DFT results

| Compound | Symmetry | System | Method | Remark | Result | measured |
|---|---|---|---|---|---|---|
| Mn(AsF6)2 | P21 | - | r2SCAN+U+rVV10 | the magnetic order is undecided | highest magnetic moment on any atom 4.29 μB; magnetisation μ0M 0.32 T; energy advantage of parallel spin alignment over the best alternative arrangement -1 meV per magnetic atom | - |
| Cs₆As₂Se₇(101) slab | #11 | - | r2SCAN+rVV10 | about 0.5 eV less on a face of like energy | electron affinity χ from a semilocal functional 2.76 eV; ionisation potential from a semi-local functional 4.21 eV | - |
| chalcopyrite copper thiogallate | - | - | HSE06 hybrid DFT | - | calculated band gap 2.15 eV | band gap 2.43 eV (chalcopyrite) |
| LaGdBi₁₄Te₁₆Se₁₆ | #1 | - | r2SCAN+rVV10 | - | heat of formation -0.45 eV/atom | - |
| Zr₇AgGa₂ | #123 | - | r2SCAN meta-GGA | - | average volume per atom 20.4 Å³ per atom | - |
| Ca₂Mo₃O₈ | #166 | - | HSE06 hybrid DFT | - | heat of formation -2.35 eV/atom | - |
| Ni₂W₄O₁₁Te₂ | #139 | - | r2SCAN meta-GGA | - | theoretical density 7.14 g/cm³; formation energy with respect to competing phases 51 meV/atom; cohesive energy per atom 5.86 eV/atom; density of states at the Fermi energy 0.20 per eV per atom | - |
| BaGeAs₂ | #122 | - | HSE06 hybrid DFT | - | calculated minimum vertical gap between the valence and conduction bands 1.13 eV; calculated Eg (with SOC) 0.58 eV | - |
| MgZnSiO4 | Pnma | - | r2SCAN meta-GGA | - | theoretical density 4.12 g/cm³; formation energy with respect to competing phases 28 meV/atom; cohesive energy per atom 5.39 eV/atom | - |
| TiRh11 | P-3m1 | - | r2SCAN meta-GGA | - | net magnetization 0.00 μ_B/atom | - |
| sodium cerate (Na₂CeO₃) | #15 | - | HSE06 hybrid DFT | - | calculated band gap 4.36 eV | - |
| Zr₃C₂As₂ | #166 | - | DFT (PBEsol) | - | net magnetization 0.00 μ_B/atom | - |
| RbKPdTeO₅ | #12 | - | r2SCAN meta-GGA | - | net magnetization 0.00 μ_B/atom | - |
| ThNbC2 | R-3m | - | r2SCAN meta-GGA | - | average volume per atom 14.6 Å³ per atom | - |
| Cs₂(SH)(SeH) | #6 | - | r2SCAN+rVV10 | - | average volume per atom 31.1 Å³ per atom | - |
| AgCuCdSiSe4 | I-4 | - | r2SCAN meta-GGA | - | heat of formation -0.45 eV/atom | - |
| Ta₂Co₃Be | #194 | - | r2SCAN meta-GGA | - | bulk modulus K 200 GPa | - |
| YFe₂Si₃ | #164 | - | r2SCAN meta-GGA | - | average volume per atom 14.4 Å³ per atom | - |
| LaAl3C3 | P63/mmc | - | r2SCAN+rVV10 | - | shear modulus of elasticity 125 GPa; modulus of elasticity 294 GPa | - |
| LaCo₂Al | #51 | - | r2SCAN meta-GGA | the magnetic order is undecided | highest magnetic moment on any atom 1.72 μB; magnetisation μ0M 0.00 T; abs((N_↑ − N_↓)/(N_↑ + N_↓)) at EF 0.00 %; energy advantage of parallel spin alignment over the best alternative arrangement -1 meV per magnetic atom | - |
| C2O5F2 | P41212 | - | r2SCAN+rVV10 | - | heat of formation -0.99 eV/atom | - |
| KPtP | #62 | - | DFT (PBEsol) | - | average volume per atom 22.1 Å³ per atom | - |
| CoPd | Cmcm | (100) surface | RPBE | - | γ_surf 1.54 J m⁻² | - |
| CsRuIr₂As₃ | #12 | - | r2SCAN meta-GGA | - | theoretical density 7.60 g/cm³; formation energy with respect to competing phases 30 meV/atom; cohesive energy per atom 4.77 eV/atom; density of states at the Fermi energy 0.21 per eV per atom | - |